Benchmark for PdF3 (P321)

Lattice constant c
- calculated, PBEsol: 7.091 Å
- calculated, r²SCAN: 7.033 Å
- lab: 7.08 Å (diffraction)

Volume
- calculated, PBEsol: 14.92 Å³/atom
- calculated, PET-MAD-S 1.6 (machine-learned potential): 14.4 Å³/atom
- calculated, r²SCAN: 14.23 Å³/atom
- lab: 13.03 Å³/atom (diffraction)

Lattice constant a
- calculated, r²SCAN: 5.493 Å
- calculated, PBEsol: 5.414 Å
- lab: 5.05 Å (diffraction)